In experiments on W (Im-3m), the volume is 15.85 Å³/atom (298 K, diffraction). We ran PBE on W in Im-3m and found that its volume per atom is 16.1 Å³ per atom.
Experiment gives Fe (Im-3m) a C12 of 141 GPa (α, bcc, single crystal, 298 K), a C44 of 116 GPa (bcc, 250 K) and an ordered moment of 2.22 μB (bcc, for Fe, polarised neutron diffraction). When bcc Fe in #229 is calculated with PBEsol, the elastic modulus C$_{12}$ is 178.3 GPa, the elastic modulus C$_{44}$ is 126.4 GPa and the maximum atom-resolved spin moment is 2.070 μ_B.
When Co3Pd in P-3m1 is calculated with PET-OMat-S (machine-learned potential) (remark: without LO-TO splitting), the top zone-centre optical mode is 275 cm⁻¹.
We ran PET-OMat-S (machine-learned potential) on YNbFe$_4$ intermetallic in #216 and found that its lowest Γ-point phonon frequency excluding acoustic modes (imaginary reported as negative) is 125.2 cm⁻¹.
When ordered Sc$_{0.5}$In$_{0.5}$N in #166 is calculated with vdW-DF-cx, the m$_h$* (harmonic average over directions) is 0.424 m_0.
We ran LDA on ScIn2AlO6 in Cm (+2% biaxial strain in the (010) plane, other dimensions held) and found that its mean in-plane stress σ$_∥$ (positive = tensile) is 7.755 GPa.
We ran PBEsol on PdCoSi$_4$ (palladium cobalt silicide) in #123 and found that its DOS near E$_F$ (about ±0.2 eV) is 0.205 states/eV per atom.
When HfNiGeSi in #6 (under biaxial strain of -2.4% in the (001) plane) is calculated with PBE (remark: doubtful), the E$_{strained}$ − E$_{unstrained}$ is 9.990 meV atom⁻¹.